Computed values

r2SCAN meta-GGA run on HfTi2Sb (001) surface [Cmcm], d_slab = 7.8 Å finished: surface energy = 1.88 J/m²
r2SCAN+D3(BJ) run on GaAl3Sb4 [Pmm2], neutral Al vacancy (site 1 of 2), 32-atom cell (remark: doubtful: the moment doesn't fit the electron count, so bands are partly filled on this k-mesh) finished: net spin moment of the cell = 1.889 μB, largest spin moment on one atom = 0.186 μB
DFT-LDA run on Y2Sc3In3N8 [C2/m], Ge on the N site (site 3 of 5), 1/16 substitution (remark: doubtful: the moment doesn't fit the electron count, so bands are partly filled on this k-mesh) finished: net spin moment of the cell = 0.620 μB, largest spin moment on one atom = 0.313 μB
HSEsol run on PdSn5 [Fmmm], Zn on the Pd site, 1/4 substitution finished: density of states within about 0.4 eV of the Fermi level = 0.377 states/eV per atom
HSE06 hybrid DFT run on In2Al2As3Sb [Cm] finished: lattice constant a = 14.03 Å, lattice constant b = 4.233 Å, lattice constant c = 7.377 Å, density = 4.854 g/cm³, mean distance to the nearest neighbour = 2.539 Å, mean distance from As to its 4 nearest neighbours = 2.561 Å
PET-OMAD-S (machine-learned potential) run on Cu2In2SiGeSe8 [C2] finished: volume = 24.7 Å³ per atom
DFT (PBEsol) run on Hf3Ti2In [Cmmm] finished: formation energy = -0.08 eV per atom
rev-vdW-DF2 run on La2W2O9 [P-1], Cd substituting for La (site 2 of 2), 1 in 4 (remark: doubtful: it includes the strain energy of another functional's geometry) finished: substitution energy = 9.14 eV
r2SCAN+rVV10 run on Ba2ZnReO6 [Fm-3m], neutral Ba vacancy, 40-atom cell, from the pure elements finished: formation energy = 5.50 eV
DFT (PBEsol) run on C49 zirconium disilicide (100) surface, d_slab = 5.5 Å finished: work function = 4.45 eV [measured: ZrSi2 (Cmcm): work function = 3.9 eV]
HSEsol run on scheelite-type lutetium orthovanadate [I41/a], Ti on the vanadium site, 1/4 substitution (remark: doubtful: a hybrid seldom loses a moment, so this one has probably kept a false state from its start) finished: theoretical widest gap near the Fermi level = 3.816 eV, theoretical gap between filled and empty levels = 0.000 eV, net spin moment of the cell = 0.000 μB, largest spin moment on one atom = 0.000 μB [measured: undoped LuVO4 (I41/amd): band gap = 3.79 eV (normal-incidence reflectance maximum)]
PBEsol+DMFT run on Ba3ZrRu2O9 [P63/mmc] finished: largest lasting moment of a d shell in the paramagnet = 0.994 μB, largest instantaneous moment of a d shell = 1.693 μB
r2SCAN meta-GGA run on NbNiCuAl [I-4m2] finished: elastic Debye temperature = 390.0 K
DFT (PBEsol) run on BaFe4Sb12 [Im-3], neutral Sb vacancy, 34-atom supercell, referenced to the pure elements finished: formation energy = 2.67 eV
r2SCAN+SOC run on TiTa (100) surface [P4/nmm], d_slab = 8.2 Å finished: surface energy = 2.11 J/m²
DFT (PBEsol) run on Ca2Pt3ZnSi4 [P-4m2], neutral Si vacancy (site 3 of 3), 40 atoms per supercell finished: density of states within about 0.4 eV of the Fermi level = 0.386 states/eV per atom
HSE03 run on CdHg2ZnTe4 [P-4m2] finished: theoretical widest gap near the Fermi level = 0.621 eV, theoretical gap between filled and empty levels = 0.621 eV
r2SCAN meta-GGA run on Sc6Al2O [Fm-3m] finished: density of states within about 0.2 eV of the Fermi level = 1.009 states/eV per atom
MS-B86bl run on hafnium mononitride (HfN) [P63/mmc] (remark: doubtful: it includes the strain energy of another functional's geometry) finished: formation energy = -1.62 eV per atom [measured: HfN (NaCl type, Fm-3m): formation enthalpy = -369.4 kJ/mol]
mBEEF run on RhIn2 [Fm-3m] finished: theoretical band gap = 0.00 eV
HSE03 run on VHfTaC3 (110) surface [I4mm], d_slab = 6.6 Å finished: work function = 3.41 eV
r2SCAN+rVV10 run on V4Mo5 [C2/m], neutral Mo vacancy (site 2 of 3), in the vanadium-rich limit, using a cell of 36 atoms finished: formation energy = 3.81 eV
r2SCAN meta-GGA run on Ta2WMoS8 [P-6m2], Sb on the S site (site 2 of 4), 12.5% Sb doping finished: density of states within about 0.4 eV of the Fermi level = 0.470 states/eV per atom
HSE06 hybrid DFT run on La2NTe [P4/nmm] finished: theoretical band gap = 0.00 eV
r2SCAN meta-GGA run on Hf2TaS4Se2 [P-3m1], P on the S site (site 2 of 2), 1/16 substitution (remark: doubtful: it includes the strain energy of another functional's geometry) finished: substitution energy = 2.58 eV
HSE06 hybrid DFT run on EuCrO3, (001) film, about 8 Å thick (remark: not the ground state) finished: ionization potential = 5.64 eV
DFT (PBEsol) run on Ti2Sn [P63/mmc], Er on the Sn site, 25% Er doping (remark: doubtful: the average over energy may be far from the value at the Fermi level itself, and can even change the other way) finished: density of states within about 0.4 eV of the Fermi level = 1.437 states/eV per atom
r2SCAN meta-GGA run on CaNi2In2 (010) surface [C2/m], d_slab = 7.9 Å finished: work function = 3.80 eV
r2SCAN meta-GGA run on Rh3Bi2Se2 [C2/m], Cl on the Se site, 1/8 substitution finished: substitution energy = 0.07 eV
SOGGA run on Sn2Si3 [Cm] finished: density of states within about 0.4 eV of the Fermi level = 0.106 states/eV per atom
r2SCAN meta-GGA run on MoPt2 (110) surface [Immm], d_slab = 11.3 Å finished: work function = 5.29 eV
HSE06 hybrid DFT run on SrMgPt2Sn (100) surface [I-4m2], d_slab = 4.3 Å (remark: doubtful: it includes the strain energy of another functional's geometry) finished: surface energy = 0.98 J/m²